First-principles data

vdW-DF3-opt1 run on Cu3AgIn [Cm], at 5 GPa finished: theoretical band gap = 0.00 eV
HSE06 run on Cs2CaH2F2 [I4/mmm], at 1 GPa finished: theoretical band gap = 4.57 eV
LDA run on Mg5HgO6 [No. 187] finished: theoretical band gap = 0.39 eV
SOGGA11 run on hexagonal Pd2Ge [P-62m], +3% biaxial strain in the (0001) plane, other dimensions held finished: theoretical band gap = 0.00 eV
r2SCAN run on ZrNi2Sn [P63/mmc] finished: theoretical band gap = 0.00 eV; vs lab value: ZrNi2Sn (Heusler, Fm-3m): band gap 0 eV (a metal, no gap)
HSE06 run on TlInCl2F4 [C2/m] finished: theoretical band gap = 2.53 eV
PBE0 run on α-vanadium pentoxide [No. 59], +1.5% uniaxial strain along [010] finished: theoretical band gap = 4.14 eV; vs lab value: unstrained V2O5 (Pmmn): band gap 2.23 eV
TASK run on Ta2Pb2CGe3 [No. 25] finished: theoretical band gap = 0.00 eV
HSE06 run on HgCdC4N4S4 [No. 82], -3% uniaxial strain along [100] finished: theoretical band gap = 3.64 eV; vs lab value: unstrained HgCdC4N4S4 (I-4): band gap 3.27 eV
GW (G0W0@HSE06) run on YScGa2O4Se2 [I4mm] finished: theoretical band gap = 3.01 eV
PBEsol run on Eu2BiSb2 [No. 71] finished: theoretical band gap = 0.00 eV
HSE12 run on VW3 [P4/mmm] finished: theoretical band gap = 0.00 eV